In experiments on InBiBa2S5 (Cmc21), the band gap is 1.55 eV (UV-vis-NIR optical absorption). At the an optimally tuned hybrid with spin-orbit coupling level, InBiBa₂S₅ (Cmc2₁) (r2SCAN+rVV10 optimized structure) shows a calculated E_g of 2.35 eV. When AgIO3 (Pca21) is measured, the band gap is 3.4 eV (approximate value). According to HSE06 with spin-orbit coupling, AgIO₃ (silver(I) iodate) (Pca2₁) (r2SCAN+rVV10 optimized structure) has a calculated E_g of 3.78 eV. At the revTPSS level, Ba₄B₁₁O₂₀F (Cmc2₁) shows a calculated E_g of 5.31 eV. According to HSE06 with spin-orbit coupling, cubic spinel zinc gallium oxide (using the r²SCAN-relaxed structure) has a calculated E_g of 4.40 eV. At the r2SCAN+rVV10, corrected for spin-orbit coupling level, BaHgS2 (Pmc21) shows a calculated E_g of 1.43 eV. As measured, ZrS2 (P-3m1) has a band gap of 1.7 eV (1T). According to HSE06 with spin-orbit coupling, 1T-zirconium disulphide (P3̄m1) (r2SCAN+rVV10 optimized structure) has a calculated E_g of 1.67 eV. At the vdW-DF-cx level, delafossite LaCuO2 (R-3m) shows a calculated E_g of 2.49 eV. As measured, CdCs2Ge3Se8 (P212121) has a band gap of 2.49 eV (orthorhombic). At the G0W0@r2SCAN, plus r2SCAN's shift by spin-orbit coupling level, CdCs₂Ge₃Se₈ (P2₁2₁2₁) (r2SCAN+rVV10 optimized structure) shows a calculated E_g of 2.85 eV.